{"compound": "Au", "experimental value": "volume 16.96 Å³/atom (diffraction)", "method": "LDA", "volume per atom [Å^3/atom]": 16.8}